DFT results

1. NaBC (No. 194): r2SCAN, harmonic lowest optical phonon at Γ (negative if imaginary) by r2SCAN 162 cm⁻¹, highest phonon at Γ without the LO shift by r2SCAN 1071 cm⁻¹, lowest phonon among the waves that double the cell (negative if imaginary) by r2SCAN 89 cm⁻¹, most imaginary phonon (negative, or 0 if there is none) by r2SCAN 0 cm⁻¹, top of the phonon spectrum by r2SCAN 1161 cm⁻¹, mean phonon frequency by r2SCAN 561 cm⁻¹
2. Th2Ni3P4 (No. 115): r2SCAN, harmonic lowest optical phonon at Γ (negative if imaginary) by r2SCAN -67 cm⁻¹, highest phonon at Γ without the LO shift by r2SCAN 355 cm⁻¹, lowest phonon among the waves that double the cell (negative if imaginary) by r2SCAN -60 cm⁻¹, most imaginary phonon (negative, or 0 if there is none) by r2SCAN -67 cm⁻¹, top of the phonon spectrum by r2SCAN 361 cm⁻¹
3. Ba2MgMoO6 (No. 225): r2SCAN, harmonic lowest optical phonon at Γ (negative if imaginary) by r2SCAN 122 cm⁻¹, highest phonon at Γ without the LO shift by r2SCAN 779 cm⁻¹, lowest phonon among the waves that double the cell (negative if imaginary) by r2SCAN 85 cm⁻¹, most imaginary phonon (negative, or 0 if there is none) by r2SCAN 0 cm⁻¹, top of the phonon spectrum by r2SCAN 779 cm⁻¹, mean phonon frequency by r2SCAN 322 cm⁻¹; vs experiment: highest zone-centre phonon = 779 cm⁻¹ (powder, Raman)
4. MgCN2 (No. 166): r2SCAN, harmonic lowest optical phonon at Γ (negative if imaginary) by r2SCAN 260 cm⁻¹, highest phonon at Γ without the LO shift by r2SCAN 2140 cm⁻¹, lowest phonon among the waves that double the cell (negative if imaginary) by r2SCAN 38 cm⁻¹, most imaginary phonon (negative, or 0 if there is none) by r2SCAN 0 cm⁻¹, top of the phonon spectrum by r2SCAN 2286 cm⁻¹, mean phonon frequency by r2SCAN 598 cm⁻¹
5. Zr3Cu4Ge4 (Immm): r2SCAN, harmonic lowest optical phonon at Γ (negative if imaginary) by r2SCAN 40 cm⁻¹, highest phonon at Γ without the LO shift by r2SCAN 270 cm⁻¹, lowest phonon among the waves that double the cell (negative if imaginary) by r2SCAN -38 cm⁻¹, most imaginary phonon (negative, or 0 if there is none) by r2SCAN -38 cm⁻¹, top of the phonon spectrum by r2SCAN 284 cm⁻¹
6. antiperovskite Mg3AsN: r2SCAN, harmonic lowest optical phonon at Γ (negative if imaginary) by r2SCAN 141 cm⁻¹, highest phonon at Γ without the LO shift by r2SCAN 560 cm⁻¹, lowest phonon among the waves that double the cell (negative if imaginary) by r2SCAN -49 cm⁻¹, most imaginary phonon (negative, or 0 if there is none) by r2SCAN -49 cm⁻¹, top of the phonon spectrum by r2SCAN 630 cm⁻¹
7. Sr3Y4O9 (No. 155): r2SCAN+rVV10, harmonic lowest optical phonon at Γ (negative if imaginary) by r2SCAN -54 cm⁻¹, highest phonon at Γ without the LO shift by r2SCAN 663 cm⁻¹, lowest phonon among the waves that double the cell (negative if imaginary) by r2SCAN -55 cm⁻¹, most imaginary phonon (negative, or 0 if there is none) by r2SCAN -55 cm⁻¹, top of the phonon spectrum by r2SCAN 664 cm⁻¹
8. CsTa(PO4)2 (No. 12): r2SCAN+rVV10, harmonic lowest optical phonon at Γ (negative if imaginary) by r2SCAN 53 cm⁻¹, highest phonon at Γ without the LO shift by r2SCAN 1291 cm⁻¹, lowest phonon among the waves that double the cell (negative if imaginary) by r2SCAN 29 cm⁻¹, most imaginary phonon (negative, or 0 if there is none) by r2SCAN 0 cm⁻¹, top of the phonon spectrum by r2SCAN 1292 cm⁻¹, mean phonon frequency by r2SCAN 466 cm⁻¹